With r²SCAN+rVV10, we obtain for C$_{10}$H$_{13}$NOS (space group P$\bar{1}$, no. 2) a volume of 9 Å³/atom. Calculations on Y$_{5}$InSn$_{2}$ intermetallic (space group I4/mcm, no. 140) with DFT-r2SCAN yield a volume of 29 Å³/atom. Calculations on C$_{30}$H$_{38}$S$_{12}$ (space group P$\bar{1}$, no. 2) with r²SCAN+rVV10 yield a volume of 10 Å³/atom. As measured, it has a volume of 11.32 Å³/atom (294 K, diffraction). Calculations on KIn(CO$_{3}$)$_{2}$ (space group R$\bar{3}$, no. 148) with DFT-r2SCAN yield a volume of 13 Å³/atom. With r²SCAN+rVV10, we obtain for Cs8BeZr6Br20 (space group Fm-3m) a volume of 36 Å³/atom. Calculations on VMnRu$_{2}$ intermetallic (space group P4/mmm, no. 123) with DFT-r2SCAN yield a volume of 14 Å³/atom. With r²SCAN+U+rVV10, we obtain for the sodium manganese chloride Na$_{2}$MnCl$_{4}$ (space group Cmmm, no. 65) a volume of 24 Å³/atom. Measurements on Na2MnCl4 (Pbam) find a volume of 22.66 Å³/atom (diffraction). With r²SCAN+rVV10, we obtain for CuRe$_{2}$(NH$_{3}$)$_{4}$O$_{8}$ (space group P$\bar{1}$, no. 2) a volume of 10 Å³/atom. Calculations on CsRbAl2F8 (space group R-3) with DFT-r2SCAN yield a volume of 19 Å³/atom. Calculations on CaSc$_{4}$Ag$_{5}$ intermetallic (space group P4/mmm, no. 123) with DFT-r2SCAN yield a volume of 21 Å³/atom. Calculations on Sr$_{2}$IO$_{6}$ (space group P4/mnc, no. 128) with DFT-r2SCAN yield a volume of 15 Å³/atom. Calculations on RbAl(NH$_{2}$)$_{4}$ (space group P4/n, no. 85) with r²SCAN+rVV10 yield a volume of 9 Å³/atom. Experimentally, it has a volume of 10.55 Å³/atom (diffraction). With DFT-r2SCAN, we obtain for ThPtPb intermetallic (space group F$\bar{4}$3m, no. 216) a volume of 27 Å³/atom. Calculations on the platinum indium antimonide Pt$_{12}$InSb$_{3}$ (space group Fmm2, no. 42) with DFT-r2SCAN yield a volume of 17 Å³/atom. With DFT-r2SCAN, we obtain for V$_{12}$Rh$_{3}$Pt intermetallic (space group Pmmm, no. 47) a volume of 13 Å³/atom. With r²SCAN+rVV10, we obtain for the francium thallium silver iodide Fr$_{2}$TlAgI$_{6}$ (space group Fm$\bar{3}$m, no. 225) a volume of 42 Å³/atom. Calculations on the rubidium chromium neptunium sulfide Rb$_{2}$CrNpS$_{4}$ (space group P2/m, no. 10) with r²SCAN+rVV10 yield a volume of 25 Å³/atom. Calculations on La$_{4}$GaCBi (space group Cmcm, no. 63) with DFT-r2SCAN yield a volume of 31 Å³/atom. Calculations on CaGa4Al (space group P6/mmm) with DFT-r2SCAN yield a volume of 19 Å³/atom. Calculations on Cs$_{2}$Al$_{2}$Si$_{3}$S$_{10}$ (space group Fdd2, no. 43) with r²SCAN+rVV10 yield a volume of 27 Å³/atom. Calculations on Ta3PdAu (space group I4mm) with DFT-r2SCAN yield a volume of 17 Å³/atom. With r²SCAN+U, we obtain for the actinium cobalt oxide AcCo$_{4}$O$_{8}$ (space group C2/m, no. 12) a volume of 12 Å³/atom. Calculations on La$_{4}$Pt$_{3}$Cu intermetallic (space group Pmm2, no. 25) with DFT-r2SCAN yield a volume of 25 Å³/atom. With DFT-r2SCAN, we obtain for Zr$_{3}$CuZn$_{2}$ intermetallic (space group P4/mmm, no. 123) a volume of 18 Å³/atom.